(H3O)GeCl3 (R3) was studied in DFT-HSE06, where its computed least direct gap equals 4.47 eV.
In1 K2 Nb1 S4 (No. 121) was studied in DFT-HSE06, where its computed least direct gap equals 2.27 eV.
Li7 N1 Te2 (No. 227) was studied in DFT-HSE06, where its computed least direct gap equals 0.99 eV, its density equals 2.86 g/cm³ and its energy above competing phases equals 248 meV/atom.
monoclinic CsSnCl₃ was studied in DFT-HSE06, where its computed least direct gap equals 3.61 eV. In experiments on CsSnCl3 (P21/c), the optical gap is 3.33 eV (at room temperature, by UV-visible absorption spectroscopy, on a powder).